Computed values

| crystal | symmetry | case | theory | V/N [Å^3/atom] | measured |
|---|---|---|---|---|---|
| monoclinic K2Fe2Cr3O9 | P2 | - | r2SCAN+U | 13 | - |
| orthorhombic RbAuS | Cmcm | - | HSEsol | 30 | volume = 29.63 Å³/atom (diffraction) |
| cubic ZrVCrTl | F-43m | - | r2SCAN+rVV10 | 18 | - |
| Ba2AlMoO6 | I4/mmm | - | r2SCAN+U | 13 | - |
| cotunnite-type ZrO2 | - | - | r2SCAN+rVV10 | 10 | ZrO2 (P21/c): volume = 11.73 Å³/atom (298 K, diffraction) |
| BaGa2H | P3m1 | - | DFT (r2SCAN) | 22 | - |
| Sr2ScOsO6 | P-1 | - | DFT (r2SCAN) | 13 | - |
| monoclinic CoMn2F6 | C2/c | - | r2SCAN+U | 12 | - |
| triclinic Fe2CrSbO6 | P1 | - | r2SCAN+U | 11 | - |
| orthorhombic LiLaTi2O6 | Pmc2_1 | - | r2SCAN+U | 12 | - |
| Hf2Zr3Au3B | P63/mcm | - | r2SCAN+rVV10 | 18 | - |
| tetragonal NaVH5 | P4/nmm | - | DFT (PBE) | 7 | - |
| tetragonal Sr2Cu2CoO2S2 | I4/mmm | - | DFT (r2SCAN) | 16 | volume = 15.68 Å³/atom (diffraction) |
| rhombohedral Li7PaO6 | R3 | no spin | DFT (r2SCAN) | 10 | - |
| orthorhombic MgWTeO6 | P2_12_12 | - | DFT (PBE) | 14 | - |
| hexagonal CsRb2As | P6_3mc | - | r2SCAN+rVV10 | 43 | - |